Simulation summary

PBE0 predicts that TlCrC2O6 (space group R-3) has a calculated largest gap near E_F of 5.085 eV, a calculated energy separation between the highest filled and lowest empty states of 5.085 eV and a largest on-site spin moment of 2.872 μB.

r²SCAN predicts that lithium incorporated on the lead sublattice (next to 6 Se) in monoclinic Pb5Se2Te3 (space group C2/m, #12) (1 in 15) has a calculated largest gap near E_F of 1.026 eV and a calculated energy separation between the highest filled and lowest empty states of 0.000 eV.

r²SCANh predicts that iron incorporated on the manganese sublattice in triclinic H4MnPO5F (space group P-1, #2) (1 in 4) has a calculated largest gap near E_F of 2.981 eV, a calculated energy separation between the highest filled and lowest empty states of 2.981 eV, a net spin magnetic moment per cell of 19 μB and a largest on-site spin moment of 4.619 μB.

HSE gives cadmium incorporated on the zinc sublattice in monoclinic SrZnCl4 (space group C2/c, #15) (1 in 4) a calculated largest gap near E_F of 5.840 eV and a calculated energy separation between the highest filled and lowest empty states of 5.840 eV.

DD-RSH-CAM predicts that a neutral sulfur vacancy defect (site 5 of 5) in monoclinic Mg2Zn4S5Se (space group Cm, #8) (36-atom cell) (remark: doubtful: the step to a band edge, which was taken from another method's bands, may not hold here) has a calculated largest gap near E_F of 3.885 eV and a calculated energy separation between the highest filled and lowest empty states of 3.885 eV.

r²SCAN gives a neutral sulfur vacancy defect (site 1 of 6) in trigonal HfSnPtS6 (space group P3m1, #156) (36-atom cell) a calculated largest gap near E_F of 0.556 eV and a calculated energy separation between the highest filled and lowest empty states of 0.556 eV.

Measurements on undoped BaZrO3 (cubic perovskite, Pm-3m) find a band gap of 5.33 eV. revM11 predicts that silicon incorporated on the oxygen sublattice (4-fold site) in tetragonal barium zirconate (BaZrO3) (space group I4/mcm, #140) (1 in 24) (remark: doubtful) has a calculated largest gap near E_F of 6.820 eV.

HSE predicts that antimony incorporated on the tellurium sublattice (next to 1 Ag and 2 In) in tetragonal AgIn4AlTe8 (space group P-42m, #111) (1 in 16) (remark: doubtful: a missing or small moment may come from starting with too little spin, or none) has a calculated largest gap near E_F of 0.466 eV, a calculated energy separation between the highest filled and lowest empty states of 0.000 eV, a net spin magnetic moment per cell of 0.000 μB and a largest on-site spin moment of 0.000 μB.

HSE12 gives trigonal NaLiBe2P2 (space group P-3m1, #164) a calculated largest gap near E_F of 2.494 eV and a calculated energy separation between the highest filled and lowest empty states of 2.494 eV.

r²SCAN+D4 predicts that a neutral calcium vacancy defect in trigonal CaMg2PAs (space group P3m1, #156) (45-atom cell) (remark: doubtful: the moment doesn't fit the electron count, so bands are partly filled on this k-mesh) has a calculated largest gap near E_F of 1.778 eV and a calculated energy separation between the highest filled and lowest empty states of 0.000 eV.

GGA-PBEsol predicts that K2ThSnSe4 (space group P2/m) has a calculated largest gap near E_F of 1.167 eV and a calculated energy separation between the highest filled and lowest empty states of 1.167 eV.

HSE gives a sheet of Cu2CrS4 a calculated largest gap near E_F of 1.265 eV and a calculated energy separation between the highest filled and lowest empty states of 1.265 eV.

HSE gives gallium incorporated on the platinum sublattice in tetragonal Rb3PtH5 (space group P4/mbm, #127) (1 in 4) a calculated largest gap near E_F of 3.244 eV, a calculated energy separation between the highest filled and lowest empty states of 0.260 eV, a net spin magnetic moment per cell of 1 μB and a largest on-site spin moment of 0.035 μB.

HSE predicts that titanium incorporated on the aluminum sublattice (site 2 of 2) in rhombohedral GaAl6P7 (space group R3, #146) (1 in 12) (remark: doubtful) has a calculated largest gap near E_F of 1.693 eV.

Experiment gives undoped In2Ge2O7 (C2/m) a band gap of 4.43 eV. PBE0 gives iridium incorporated on the indium sublattice in monoclinic indium germanate (1 in 6) (remark: doubtful) a calculated largest gap near E_F of 2.631 eV.

When ScVO4 (I41/amd) is measured, the optical gap is 3.49 eV (77 K, lowest band of the luminescence excitation spectrum). GW (G0W0@PBEsol) predicts that orthorhombic scandium vanadate (ScVO4) (space group Cmcm, #63) has a calculated largest gap near E_F of 5.402 eV and a calculated energy separation between the highest filled and lowest empty states of 5.402 eV.